Simulation summary

Crystal & Space group & System & Functional & Remark & Result & measured \\
\hline
Mg2C3 & Pnnm & (001) surface, 5.6 Å film & LDA & - & calculated minimum direct band gap 0.741 eV & - \\
Mg₃Sr₄ & Cmmm, orthorhombic & Cu_Mg, 1 in 12 & r2SCAN+rVV10 & - & substitution energy E_sub 0.97 eV & - \\
(110)-oriented RuSc₂Sn surface & P4/mmm, tetragonal & 6.8 Å film & r2SCAN+SOC & - & surface energy per unit area 1.42 J/m² & - \\
Al₄BaZn₃ & P4/mmm, tetragonal & Sn_Al, 1 in 16 & optB88-vdW & - & density of electronic states g(E) within roughly 0.4 eV on either side of the Fermi level 0.335 states/eV per atom & - \\
Cu₂Se₄SnTl₂ & Fmm2, orthorhombic & - & LDA & doubtful: it includes the strain energy of another functional's geometry & formation energy per atom -0.23 eV/atom & - \\
Al₈Hf₃Sc & P3m1, trigonal & neutral V_Al (site 3 of 4), 36-atom cell, from the pure elements & PBEsol & - & energy of formation 1.87 eV & - \\
(110)-oriented BPSi₂ surface & I4̄2d, tetragonal & 15.8 Å film & r2SCAN & - & nearest-neighbor distance averaged over all atoms 2.049 Å; vertical distance between the film's topmost and bottommost nuclei 14.46 Å; shortest interatomic contact 1.888 Å & - \\
Mg8Bi & I4/mmm & (100) surface, 4.9 Å film & LDA & doubtful & density of electronic states g(E) within roughly 0.2 eV on either side of the Fermi level 0.650 states/eV per atom & - \\
(010)-oriented Ca₅MnP₄ surface & Cm, monoclinic & 6.1 Å film & PBEsol & not the ground state & E_vac − E_CBM 3.16 eV & - \\
(110)-oriented FeInTi₂ surface & P4/mmm, tetragonal & 8.2 Å film & PBEsol & - & workfunction 4.45 eV & - \\
LaRhBN & P4/nmm & - & PBEsol & - & bulk modulus B 181 GPa & - \\
Pd₂S₂Y₇ & - & (010) thin film, about 15 Å thick (on the ordered crystal's own axes) & PBEsol & - & calculated energy band gap 0.00 eV & - \\
AgAuHf & P4/mmm, tetragonal & - & MACE-MPA-0 (machine-learned potential) & - & mean atomic volume 18.6 Å^3/atom & - \\
BaOSZn & Pca2₁, orthorhombic & - & PBEsol & - & mean atomic volume 20.5 Å^3/atom & BaOSZn (Cmcm): volume 19.47 Å³/atom (240 K, diffraction) \\
Ta4Cr & I4/m & (100) surface, 3.6 Å film & SevenNet-l3i5 (machine-learned potential) & - & surface energy per unit area 2.10 J/m² & - \\
CuGaGeZr & P4/nmm, tetragonal & neutral V_Ge, 32-atom cell & PBEsol & - & density of electronic states g(E) within roughly 0.4 eV on either side of the Fermi level 0.525 states/eV per atom & - \\
ZnCd3Ta2N6 & C2/m & - & PBEsol & - & average high-frequency dielectric constant 11.65; orientationally averaged refractive index in the long-wavelength limit 3.413 & - \\
MgCdS2 & Cm & (010) surface, 10.2 Å film & HSE06 & - & E_vac − E_CBM 3.44 eV & - \\
AuMgSb & F4̄3m, cubic & - & PBEsol & - & formation energy per atom -0.44 eV/atom & - \\
Al₃NiRhRu & P4mm, tetragonal & Pb_Al (next to 6 Al, 4 Ni and 4 Ru), 16.7% Pb & WC & - & density of electronic states g(E) within roughly 0.4 eV on either side of the Fermi level 0.377 states/eV per atom & - \\
(010)-oriented AlAsInP surface & Cm, monoclinic & 10.2 Å film & TM & doubtful: it includes the strain energy of another functional's geometry & surface energy per unit area 0.75 J/m² & - \\
In₂SnTe & I4̄2d, tetragonal & neutral V_In, 32-atom cell, from the pure elements & PBEsol & doubtful & energy of formation 1.12 eV & - \\
(110)-oriented Fe₂MnNiPt₂ surface & P4/mmm, tetragonal & 3.8 Å film & r2SCAN & not the ground state & net magnetization 2.01 Bohr magnetons per atom & - \\
MgHf2Zr & P4mm & (110) surface, 4.4 Å film & HSE06 & doubtful: it includes the strain energy of another functional's geometry & surface energy per unit area 1.49 J/m² & - \\
AlCo₃ & Fm3̄m, cubic & Fe_Co (next to 4 Al and 4 Co), 1 in 24 & PBEsol & - & substitution energy E_sub 0.06 eV & - \\
(010)-oriented Fe₇Mn surface & Cmmm, orthorhombic & 3.9 Å film & PBEsol & doubtful & density of electronic states g(E) within roughly 0.2 eV on either side of the Fermi level 1.133 states/eV per atom; electron spin polarization in an energy window around E_F -29.61 %; largest local spin magnetic moment μ_spin 2.590 μ_B & - \\
(100)-oriented Ni₅Pd₂Pt₂ surface & C2/m, monoclinic & 5.2 Å film & r2SCAN & - & net magnetization 0.66 Bohr magnetons per atom & - \\
Al₉CoMoNb & P312, trigonal & Ga_Al (site 3 of 4), 1 in 27 & PBEsol & - & density of electronic states g(E) within roughly 0.4 eV on either side of the Fermi level 0.666 states/eV per atom & - \\
Ag₁₃Pd₃ & Amm2, orthorhombic & Zn_Ag (site 4 of 7), 1 in 26 & r2SCAN & - & length of lattice vector a 8.198 Å; lattice constant b 7.964 Å; length of lattice vector c 8.152 Å; avg. dopant–NN distance (12 neighbors) 2.848 Å; lattice volume change on a per-atom basis -0.697 % & - \\
HfTi2SiC4 & P3m1 & (11-20) surface, 8.4 Å film & r2SCAN+rVV10 & doubtful: it includes the strain energy of another functional's geometry & surface energy per unit area 2.13 J/m² & - \\
AlPd₅Zn₄ & P4/mmm, tetragonal & - & PBEsol & - & density of electronic states g(E) within roughly 0.2 eV on either side of the Fermi level 0.328 states/eV per atom & - \\
Y3Zr3TaN8 & R-3m & neutral Y-on-Zr antisite, 30-atom cell, from the pure elements & HSE06 & doubtful: it includes the strain energy of another functional's geometry & energy of formation 0.42 eV & - \\